First-principles data

At the DFT-PBEsol level, ordered Sc$_{0.5}$Ga$_{0.5}$N (space group R$\bar{3}$m, No. 166) (+2% biaxial strain in the (0001) plane) shows a transverse speed of sound in a polycrystal of 3.921 km/s and an elastic Debye temperature of 594.4 K.

At the DFT-PBEsol level, HfSiC2 (space group P-4m2) shows a volume of 13.0 Å³/atom.

Measurements on ZnBaSbF (P4/nmm) find a = 4.438, c = 9.779 Å (293 K, diffraction). According to DFT-PBEsol, ZnBaSbF (space group P4/nmm, No. 129) has a density of 6.123 g/cm³, a mean distance to the nearest neighbour of 2.684 Å, a lattice constant a of 4.403 Å, a lattice constant c of 9.611 Å and a mean distance from the Ba site to its 4 nearest neighbours of 2.640 Å.

According to DFT-PBEsol, MoTiSiC (space group P6$_{3}$mc, No. 186) (remark: without LO-TO splitting) has a highest zone-center phonon frequency of 657 cm-1.

According to DFT-PBEsol, Ga$_{2}$Y (space group P6/mmm, No. 191) (+3.6% biaxial strain in the (0001) plane) has a strain normal to the (0001) plane of -7.609 %.

According to DFT-PBE, Zn$_{4}$Te$_{3}$O (space group P$\bar{4}$3m, No. 215) has a volume of 24.2 Å³/atom.

According to PET-OMAD-S (machine-learned potential), CdAs$_{2}$O$_{6}$ (space group P$\bar{3}$1m, No. 162) (+1.5% uniaxial strain along [0001]) has a mean lattice thermal conductivity at 300 K of 8.697 W/(m K), a lattice thermal conductivity across the c axis at 300 K of 10.79 W/(m K), a lattice thermal conductivity along the c axis at 300 K of 4.523 W/(m K) and a mean lattice thermal conductivity at 300 K with a single isotope of each element of 8.796 W/(m K).

At the DFT-PBEsol level, ScInN2 (space group R-3m) shows a mean electron effective mass of 0.71 m_e.